Computed values

TM gives trigonal Cd2Pb3SnS6 (P3m1, No. 156) a calculated Eg^dir of 0.446 eV.
revPBE0 predicts that triclinic C2Cl16Si6 (P-1, No. 2) (at a pressure of 4.5 GPa) has a calculated VBM–CBM gap of 6.56 eV.
SevenNet-l3i5 (machine-learned potential) predicts that rhombohedral ZnTlN3O6 (R3, No. 146) has a compression modulus of 28 GPa.
BEEF-vdW predicts that monoclinic Hf5TiC4N2 (C2/m, No. 12) has a N(E) within ~0.4 eV of EF of 0.179 states/eV per atom.
DFT (r2SCAN) predicts that La6ZrNbBi10 (P-31m) has a density of 9.426 g/cm^3, an average nearest-neighbor distance of 3.162 Å, a unit-cell parameter a of 9.880 Å, a lattice constant c of 6.476 Å and a mean distance between the zirconium site and the 8 closest atoms of 3.086 Å.
Measurements on TiTe2 (1T, CdI2-type trigonal, P-3m1) find a bulk modulus of 28.6 GPa (powder, high-pressure synchrotron XRD). r²SCAN+D3(BJ) predicts that hexagonal TiTe2 (P63/mmc, No. 194) has a compression modulus of 34 GPa.
BLYP predicts that monoclinic Mo2Ni7 (C2/m, No. 12) has a calculated VBM–CBM gap of 0.00 eV.
DFT (LDA) predicts that gray As (R-3m) (+1.5% uniaxial strain along [11-20]) has a strain energy Es of 1.675 meV/atom and a uniaxial stress (+ tensile, − compressive) of 1.755 GPa.
PBEsol+SOC gives tetragonal MgNi8 (I4/mmm, No. 139) a magnetic moment per atom of 0.40 μ_B/atom.
DFT (PBEsol) predicts that Na3NbO8 (I-42m) has a conduction-band effective mass of 2.21 m0.
hybrid DFT (HSE06) predicts that triclinic ZnInGaSe3Te (P1, No. 1) (-1.2% strain applied along the [100] axis) has a calculated Eg^dir of 1.949 eV, a directionally averaged hole effective mass (harmonic mean) of 0.333 m0, a strain energy Es of 0.465 meV/atom and a uniaxial stress (+ tensile, − compressive) of -0.396 GPa.
DFT (r2SCAN) predicts that monoclinic Ag5Te2Se (C2/c, No. 15) (biaxial ε∥ = +2.4%, (001) plane) has a strain energy Es of 4.628 meV/atom and a half-trace of the in-plane stress tensor (compression negative) of 1.069 GPa.
EAM (force field) predicts that Heusler TaCo2Al (biaxial ε∥ = +1%, (001) plane) has an atomic volume of 13.7 Å^3/atom.
As measured, unstrained PbS (rocksalt, Fm-3m) has a smallest direct gap of 0.41 eV (300 K). r²SCAN+rVV10 predicts that PbS (P63mc) (+2% biaxial strain in the (0001) plane) has a calculated Eg^dir of 0.483 eV.
DFT (PBEsol) gives rhombohedral Ag3NO3Se (R3c, No. 161) (+1.5% axial strain along [1-100] at fixed cross-section) a conduction-band effective mass of 0.53 m0.
DFT (PBEsol) gives trigonal V2PdAuS4 (P-3m1, No. 164) an atomic volume of 15.8 Å^3/atom.